DFT results

We ran HSE06 on cubic Si₂OBr₆ [#205] and found that its formation energy is -1.2 eV/atom.
We ran r2SCAN on the orthorhombic Co₇ZnB₄(001) surface [#38] and found that its surface energy γ is 2.5 J/m2.
We ran G₀W₀@r²SCAN on rhombohedral MgWC₂ [#166] and found that its G0W0 electron lifetime at 2 eV is 9.5 fs, its inelastic mean free path of electrons at 2 eV from one-shot GW is 3.5 nm, its inelastic mean free path of electrons at 5 eV from one-shot GW is 1.9 nm, its inelastic lifetime τ of 2 eV holes in the G0W0 approximation is 5.0 fs and its hole λ_inel (2 eV, G₀W₀) is 3.0 nm.
When rhombohedral Ni₄AlSi₃ [#146] is calculated with r2SCAN, the current spin polarization (I_maj − I_min)/(I_maj + I_min) is 0.00 %, the minimum plasma energy ħω_p over all directions is 3.08 eV, the largest principal plasma frequency is 3.14 eV, the ρλ figure of merit is 23.4 10⁻¹⁶ Ω m², the ρλ figure of merit along the optimum axis is 23.3 10⁻¹⁶ Ω m² and the resistivity times electron mean free path along the axis where the product is largest is 23.5 10⁻¹⁶ Ω m².
When the (110) surface of Li2PdAg [Fm-3m] is calculated with r2SCAN, the E_vac − E_F is 3.6 eV.
We ran r²SCAN+rVV10 on tetragonal K₂NaSbS₄ [#121] and found that its shear modulus of elasticity is 9.2 GPa and its elastic modulus (E) is 24.3 GPa.
As measured, KF (Fm-3m) has a volume of 19.11 Å³/atom (diffraction). When hexagonal potassium fluoride [#194] is calculated with r2SCAN, the average volume per atom is 19 Å³ per atom.
We ran DD-RSH-CAM with spin-orbit coupling on trigonal BeHfN₂ [#156] and found that its computed DD-RSH-CAM minimum direct gap minus fundamental gap is 0.81 eV.
We ran HSE06+D3 on monoclinic AuAlSnTe₄ [#10] and found that its crystallographic density D_x is 7.54 g/cm3 and its E_compound − E_competing phases is 84 meV per atom.
When rhombohedral Tm₆IrPt₆Au [#148] is calculated with r2SCAN, the crystallographic density D_x is 15.61 g/cm3 and the electronic DOS g(E_F) is 0.324 per eV per atom.
We ran r²SCAN+rVV10 on the orthorhombic cesium lead fluoride(010) surface [#46] and found that its surface energy γ is 0.1 J/m2.
We ran r2SCAN on rhombohedral BaSrTe₂ [#166] and found that its average volume per atom is 41 Å³ per atom.
We ran r²SCAN+rVV10 on the rhombohedral trifluoramine oxide(112̄0) surface [#160] and found that its surface energy γ is 0.1 J/m2.
We ran r2SCAN on the monoclinic Ba₃Al₆Ge₂O₁₆(001) surface [#5] and found that its surface energy γ is 1.0 J/m2.
When rhombohedral CdAs₂Cl₂ [#166] is calculated with r²SCAN+D4, the formation energy is -0.8 eV/atom.
We ran r²SCAN+rVV10 on monoclinic antimony telluride [#12] and found that its lattice thermal conductivity along the most conductive direction at 300 K (BTE, r2SCAN) is 1.86 W m⁻¹ K⁻¹.
We ran HSE06 on CaO2 [C2/c] and found that its computed band-gap energy is 5.2 eV.
We ran r²SCAN+U with independent particles and r²SCAN+U's gap, at long wavelengths on triclinic tetratitanium heptoxide [#1] (gap: own, wavelength: 589, thickness: 30) and found that its n(0) (IPA) is 2.99 and its independent-particle birefringence Δn in the long-wavelength limit is 0.743.
We ran r2SCAN on orthorhombic VMnCo₄Ge₂ [#38] and found that its computed band-gap energy is 0.0 eV.
We ran r²SCAN+rVV10 on rock-salt barium selenide and found that its shear modulus of elasticity is 24 GPa and its elastic modulus (E) is 59 GPa.
When cubic Cu₃GaS₄ [#215] is calculated with r2SCAN, the average volume per atom is 18 Å³ per atom.
When hexagonal Re₄CN [#187] is calculated with r2SCAN, the crystallographic density D_x is 18.60 g/cm3, the E_compound − E_competing phases is 15 meV per atom, the cohesive energy is 7.17 eV/atom and the electronic DOS g(E_F) is 0.27 per eV per atom.
We ran HSE06 on Ge31Si [P-4m2] and found that its computed band-gap energy is 0.8 eV.
We ran r²SCAN+rVV10 on hexagonal NaBeP [#194] and found that its bulk modulus K is 56 GPa.
When monoclinic CaCo₂MnO₆ [#8] is calculated with r2SCAN, the average volume per atom is 11 Å³ per atom.
We ran r2SCAN on trigonal Al₈Si₁₅As₉ [#156] and found that its computed band-gap energy is 0.0 eV.
When the monoclinic Mn₂Ge₃O₈(100) surface [#12] is calculated with r²SCAN+U, the E_vac − E_VBM is 4.4 eV.
When monoclinic TaWO₅ [#15] is calculated with r²SCAN+U, the largest atomic magnetic moment is 0.41 μB, the spontaneous magnetization is 0.00 T and the energy of the lowest non-ferromagnetic order relative to the ferromagnetic state is -6 meV per magnetic atom.
We ran r²SCAN+rVV10 on triclinic Nb₂Se₉ [#2] and found that its crystallographic density D_x is 5.21 g/cm3, its E_compound − E_competing phases is -6 meV per atom and its cohesive energy is 4.03 eV/atom.
When monoclinic BaCaTaN₃ [#15] is calculated with HSE06, the computed minimum direct band gap is 3.08 eV.
We ran r2SCAN on Li3Rh [Pnma] and found that its shear modulus of elasticity is 15 GPa and its elastic modulus (E) is 39 GPa.
When trigonal MgBe₂P₂ [#164] (temperature: 300) is calculated with r2SCAN, the lattice thermal conductivity along the most conductive direction at 300 K (BTE, r2SCAN) is 14.87 W m⁻¹ K⁻¹, the isotopically pure average lattice thermal conductivity at 300 K (r2SCAN, BTE) is 14.02 W m⁻¹ K⁻¹, the r2SCAN BTE 4ph share of heat-carrying phonon scattering at T = 300 K is 11.0 %, the thermal-conductivity-weighted median phonon mean free path at 300 K from r2SCAN BTE calculations is 18.2 nm, the lattice thermal conductivity along the a axis at 300 K from the Boltzmann transport equation with r2SCAN is 14.87 W m⁻¹ K⁻¹ and the b-axis κ_l at T = 300 K obtained by solving the BTE with the r²SCAN functional is 14.87 W m⁻¹ K⁻¹.